Computed values

SevenNet-l3i5 (machine-learned potential) run on Mg2AgAu in P4/mmm finished: Voigt–Reuss–Hill shear modulus = 11.29 GPa, aggregate Young's modulus Y (VRH) = 32.18 GPa
PBEsol run on WMoB₄(11-20) in R3m, 7.5-Å-thick slab finished: density of states N(E) averaged over approximately EF ± 0.2 eV = 0.441 states/eV per atom
PBE+D3(BJ) run on vulcanite (CuTe), 2D sheet, 3L finished: cleaving energy = 0.6 J/m²
PBE+D3(BJ) run on Cd2HgCl6 in C2/m, sheet, 2 layers finished: EA = 4.9 eV
PBEsol run on InAl₂P₂As(11-20) in P3m1, 6.0-Å-thick slab finished: surface energy per unit area = 0.8 J/m²
PBEsol run on In₂ScGa₂AlN₆ in Cm finished: mh* (harmonic average over directions) = 1.167 mₑ, ΔH_mix relative to In₂Ga₃AlN₆ (Cm) and In₂Sc₃AlN₆ (Cm) = 22.16 meV per atom
PBEsol run on MgV₂O₆(010) in C2/m, 5.2-Å-thick slab finished: mean NN distance = 1.722 Å, height difference between the highest and lowest nuclei in the film = 5.056 Å, shortest interatomic distance d_min = 1.633 Å
PBE+D3(BJ) run on InGaAlSb₃ in Imm2 finished: computed largest Eg near the Fermi energy = 0.201 eV, computed energy of the lowest unoccupied state relative to the highest occupied state = 0.201 eV
PBE+D2 run on Si₃CGe₂ in I-4m2 finished: density of states N(E) averaged over approximately EF ± 0.4 eV = 0.127 states/eV per atom
LDA run on tetragonal PbTiO₃ in P4mm, substitutional bismuth impurity at the titanium site, 25% Bi substitution finished: cell spin magnetic moment = 1 Bohr magnetons, largest local spin magnetic moment μ_spin = 0.227 Bohr magnetons
PBE run on AlGaTeSe, sheet (remark: doubtful) finished: EA = 3.7 eV
rev-vdW-DF2 run on epsilon-FeSi(001), 6.6-Å-thick slab (remark: doubtful: it includes the strain energy of another functional's geometry) finished: surface energy per unit area = 2.7 J/m²
PBE run on InGaSSe in R3m finished: mh* (harmonic average over directions) = 0.248 mₑ
r²SCAN run on In₅GaTe₆, 2D sheet finished: ionization potential (IP) = 5.6 eV
SevenNet-0 (machine-learned potential) run on Pt₂GeSi in P2₁/m finished: lowest ω_opt(Γ) (< 0 if imaginary) = -28.28 1/cm
MACE-MPA-0 (machine-learned potential) run on ZrTiN₂(010) in Pmmn, 6.7-Å-thick slab finished: surface energy per unit area = 1.4 J/m²
PBE run on BaSbCl in Cc finished: V/N = 38 Å³/atom
PBE run on Ta₂O₅(010) in Cmmm, 19.7-Å-thick slab finished: surface energy per unit area = 0.6 J/m²
LDA run on NaYF4, (11-20) film, about 8 Å thick ({110} on the underlying cubic axes), with Tl for the outermost Y finished: mean NN distance = 2.173 Å, out-of-plane distance between the outermost atoms = 6.033 Å, dNN between a substituted site and the rest of the film = 2.037 Å
HSE06 run on GaAl₃P₃As(11-20) in R3m, 7.8-Å-thick slab finished: computed electronic band gap = 2.0 eV
PBE run on La4Ru2MnFeSi4 in I-42m finished: computed electronic band gap = 0.0 eV
revPBE+D3(BJ) run on 3R-GaSe, 2D sheet, 1-layer-thick film finished: computed minimum direct band gap = 2.220 eV [experiment: GaSe (R3m): band gap = 2.3 eV (film, doped, 3 layers, 77 K, Scanning tunnelling spectroscopy)]
optB88-vdW run on SnGe₇ in Amm2 finished: density of states N(E) averaged over approximately EF ± 0.4 eV = 0.060 states/eV per atom
AM05 run on Mg₂Sc(10-10) in P6₃/mmc, 8.3-Å-thick slab finished: density of states N(E) averaged over approximately EF ± 0.2 eV = 1.332 states/eV per atom